Calculated properties

[LDA] D019 Ni3Sn, (0001) facet, 6.3 Å film (remark: doubtful): density of states within about 0.2 eV of the Fermi level = 1.034 states/eV per atom
[r²SCAN+SOC] Na2Au (I4/mcm), (101) facet, 6.5 Å film: work function = 2.60 eV
[PBEsol] ε-Ti2N (P4_2/mnm), (100) facet, 7.4 Å film: density of states within about 0.2 eV of the Fermi level = 1.183 states/eV per atom
[PBE+D3] SnSSe (P3m1), freestanding sheet, 1 layer: calculated smallest direct gap = 1.342 eV
[PBEsol] Cd2HgSeTe2 (P3m1): elastic constant C33 = 71.77 GPa, elastic constant C44 = 12.61 GPa, Poisson's ratio (Hill average) = 0.356
[PBEsol] AuAgIn (R3m): density of states within about 0.2 eV of the Fermi level = 0.320 states/eV per atom, mean Fermi velocity = 9.813 10⁵ m/s
[EAM (force field)] Pt2AuAg (C2/m), (010) facet, 7.0 Å film: surface energy = 1.73 J/m2
[LDA] demicheleite-(I) (BiSI) (Pnma), Cl substituting for S, 1 in 8 (remark: doubtful): net spin moment of the cell = 0.000 μB, largest spin moment on one atom = 0.000 μB
[HSE06@PBE] PbSbO2Br (I4mm), (100) facet, 7.9 Å film: ionization potential = 6.23 eV
[PET-OMat-S+D3(BJ) (machine-learned potential)] AgO4I (I-42m): volume = 16.0 Å³/atom [experimental value: AgO4I (I41/a): volume = 14.51 Å³/atom (diffraction)]
[PET-MAD-S 1.6 (machine-learned potential)] Mg2Sb3 (P-3m1), (11-20) facet, 7.2 Å film: surface energy = 0.39 J/m2
[LDA] Sn3PtSe8 (C2/m), freestanding sheet, 1 layer (remark: doubtful: it includes the strain energy of another functional's geometry): formation energy = -0.31 eV/atom
[r²SCAN] Tl2VCS (P-6m2), (11-20) facet, 3.5 Å film: magnetic moment = 0.20 μB/atom
[HSE06@PBE] MgGeP2 (I-42d), (110) facet, 4.1 Å film: calculated band gap = 2.05 eV [experimental value: bulk MgGeP2 (sphalerite, F-43m): band gap = 2.0 eV]
[LDA] monoclinic InGaO3 (remark: doubtful: it includes the strain energy of another functional's geometry): formation energy = -2.08 eV/atom
[BLYP] rutile WO2 (P4_2/mnm), (100) facet, 7.4 Å film (remark: doubtful: it includes the strain energy of another functional's geometry): surface energy = 1.50 J/m2